DFT results

According to DFT-r2SCAN, GaMg3O (space group Pm-3m) has an electrical resistivity at 300 K of 11.2 μΩ-cm.
According to DFT-r2SCAN, CHfInSc2 (space group P4/mmm) has an electrical resistivity at 300 K of 24.4 μΩ-cm.
According to DFT-r2SCAN, ordered Hf0.5Zr0.5Ge (space group R-3m) (in the HfTiGe2 lattice) has an electrical resistivity at 300 K of 25.2 μΩ-cm.
According to DFT-PBEsol, CdSc2Si2 (space group P4/mbm) has an electrical resistivity at 300 K of 25.9 μΩ-cm.
At the DFT-r2SCAN level, MoNb2Ti (space group Fm-3m) shows an electrical resistivity at 300 K of 26.4 μΩ-cm.
According to DFT-r2SCAN, PdRu2W (space group P4/mmm) has an electrical resistivity at 300 K of 11.6 μΩ-cm.
At the DFT-r2SCAN level, AlAuSr2 (space group R3m) (in the Sr2PdAl lattice) shows an electrical resistivity at 300 K of 41.4 μΩ-cm.
At the DFT-r2SCAN level, CHfN3Ta3 (space group P3m1) shows an electrical resistivity at 300 K of 49.9 μΩ-cm.
According to DFT-PBEsol, Y3AlN (space group Pm-3m) (-0.8% biaxial strain in the (111) plane) has an electrical resistivity at 300 K of 22.6 μΩ-cm.
According to DFT-r2SCAN, Ba2NaSr (space group Cmmm) has an electrical resistivity at 300 K of 49.6 μΩ-cm.
At the DFT-r2SCAN level, CHfSeZr (space group P-6m2) (in the HfZrCS lattice) shows an electrical resistivity at 300 K of 14.1 μΩ-cm.
According to DFT-PBEsol, SY2 (space group P6_3mc) (remark: doubtful) has an electrical resistivity at 300 K of 78.2 μΩ-cm.
According to DFT-r2SCAN, ZrVNb2N4 (space group P3m1) has an electrical resistivity at 300 K of 40.7 μΩ-cm.
According to DFT-r2SCAN, TaTi2Mo3Al2 (space group C2) (remark: doubtful) has an electrical resistivity at 300 K of 159.2 μΩ-cm.
According to DFT-r2SCAN, C4TiW3 (space group Pmm2) has an electrical resistivity at 300 K of 71.8 μΩ-cm.
At the DFT-PBEsol level, Mg2SrZn2 (space group I4/mmm) shows an electrical resistivity at 300 K of 10.3 μΩ-cm.
As measured, ScPd2Sn (Fm-3m) has a resistivity of 86.38 μΩ cm (polycrystal, 300 K, ac van der Pauw four-probe). At the DFT-PBEsol level, Heusler ScPd2Sn (space group Fm-3m) shows an electrical resistivity at 300 K of 52.1 μΩ-cm.
At the DFT-r2SCAN level, AuCuSi (space group F-43m) shows an electrical resistivity at 300 K of 7.6 μΩ-cm.
Measurements on AlZr (Cmcm) find a resistivity of 105 μΩ cm (293 K). According to DFT-PBEsol, AlZr (space group P4/nmm) has an electrical resistivity at 300 K of 34.3 μΩ-cm.
According to DFT-PBEsol, Ti3WZn2 (space group P4/mmm) has an electrical resistivity at 300 K of 36.2 μΩ-cm.
At the DFT-PBEsol level, BaAgAl6 (space group P4/mmm) shows an electrical resistivity at 300 K of 18.1 μΩ-cm.
At the DFT-PBEsol level, Ag2Au (space group Cmcm) (on the lattice of Ag2In) shows an electrical resistivity at 300 K of 4.6 μΩ-cm.
According to DFT-r2SCAN, Pt2SrZn3 (space group P6/mmm) has an electrical resistivity at 300 K of 11.8 μΩ-cm.
At the DFT-r2SCAN level, CuMgZn (space group Imma) shows an electrical resistivity at 300 K of 5.2 μΩ-cm.
According to DFT-r2SCAN, In5LuRu (space group P4/mmm) (in the LaRuIn5 lattice) has an electrical resistivity at 300 K of 27.5 μΩ-cm.
According to DFT-PBEsol, InLa2MgN (space group P4/mmm) has an electrical resistivity at 300 K of 47.1 μΩ-cm.
At the DFT-PBEsol level, Al2InRh3 (space group P4/mmm) shows an electrical resistivity at 300 K of 6.1 μΩ-cm.
At the DFT-PBEsol level, Au3Pd (space group I4/mmm) shows an electrical resistivity at 300 K of 2.1 μΩ-cm.
According to DFT-PBEsol, W2V2Si3Ge (space group Pm) has an electrical resistivity at 300 K of 25.5 μΩ-cm.
At the DFT-PBEsol level, Hf2GeSb3 (space group P-4m2) shows an electrical resistivity at 300 K of 32.4 μΩ-cm.
At the DFT-PBEsol level, Pt5ScSi (space group P4/mmm) shows an electrical resistivity at 300 K of 11.3 μΩ-cm.
According to DFT-PBEsol, MgSrZn2 (space group R3m) has an electrical resistivity at 300 K of 17.7 μΩ-cm.